compound & space group & functional & formation energy per atom [eV atom⁻¹] & observed \\
\hline
LaMnO3 & R-3c & DFT-r2SCAN & -3.01 & LaMnO3 (Pnma): formation enthalpy = -1425 kJ/mol, or -2.954 eV/atom (298.15 K, experimental standard enthalpy) \\
NaBaAs & P63mc & r²SCAN+rVV10 & -1.03 & - \\
Re4CoOs2Ir & Amm2 & DFT-r2SCAN & -0.13 & - \\
Au2SiS4 & I222 & r²SCAN+rVV10 & -0.30 & - \\